Computed values

Task: estimate the AM05 result for NbN (space group Pm-3m).
Answer: volume per atom 12 Å³/atom
In experiments on NbN (Fm-3m), the volume is 10.50 Å³/atom (diffraction).

Task: estimate the GGA-PBEsol result for ordered Mg<sub>2</sub>Sn<sub>0.5</sub>Si<sub>0.5</sub>O<sub>4</sub> (space group P3m1).
Answer: bulk modulus B<sub>0</sub> 107 GPa

Q: What does HSE give for AlBN2 (space group R3m) (at 6 GPa)?
A: The calculated band gap E<sub>g</sub> is 4.2 eV.

Task: estimate the BEEF-vdW result for Cd2HgZnTe4 (space group Pm).
Answer: shear sound speed (polycrystalline) 1.499 km s⁻¹ and Debye temperature Θ<sub>D</sub> from the average sound velocity 151.9 K

Q: What does AM05 give for Al2WO6 (space group P-31m)?
A: The hole effective mass (harmonic mean over directions) is 0.810 mₑ.

Task: estimate the r2SCAN+D3(BJ) result for Li<sub>2</sub>SiS<sub>3</sub> (space group Cmc2<sub>1</sub>).
Answer: wavenumber of the lowest-lying optical phonon at the Brillouin zone centre (negative if imaginary) 92.83 cm⁻¹, orientationally averaged electronic relative permittivity ε<sub>r</sub>,∞ 4.111 and directionally averaged long-wavelength refractive index 2.027

Q: What does GGA-PBEsol give for β-Si<sub>3</sub>N<sub>4</sub> (+0.5% (0001) biaxial strain)?
A: The energy relative to the unstrained structure is 0.894 meV/atom and the mean in-plane normal stress in the tension-positive convention is 2.722 GPa.

Q: What does PBEsol+D3 give for GaPO<sub>4</sub> (space group I-4) (+1% strain applied along the [110] axis)?
A: The volume per atom is 14 Å³/atom.
In the lab, unstrained GaPO4 (P3121) shows a volume of 12.60 Å³/atom (173 K, diffraction).

Q: What does MS1 give for Ni4Au (space group R-3m) (at 4 GPa)?
A: The total magnetic moment per atom is 0.6 μB/atom.

Task: estimate the optB88-vdW result for beta-InSe (+2% strain applied along the [1-100] axis).
Answer: wavenumber of the lowest-lying optical phonon at the Brillouin zone centre (negative if imaginary) 14.78 cm⁻¹

Task: estimate the PET-OMAD-S (machine-learned potential) result for Au<sub>2</sub>Nb<sub>3</sub>Hf<sub>3</sub> (space group R32).
Answer: VRH shear modulus G 68.45 GPa, E<sub>VRH</sub> 178.4 GPa, maximum phonon frequency at Γ (simulation cell) 238.8 cm⁻¹, energy relative to the composition-weighted average of Nb<sub>3</sub>Au and Hf<sub>3</sub>Au in their Pm-3n forms -23.70 meV/atom, Poisson's ratio (Hill) 0.303 and polycrystalline P-wave velocity 4.228 km s⁻¹

Task: estimate the PBEsol+D3 result for B<sub>2</sub>AsSb (space group P-4m2) (-0.75% strain applied along the [001] axis).
Answer: energy relative to the unstrained structure 0.532 meV/atom and uniaxial stress (tension positive) -1.444 GPa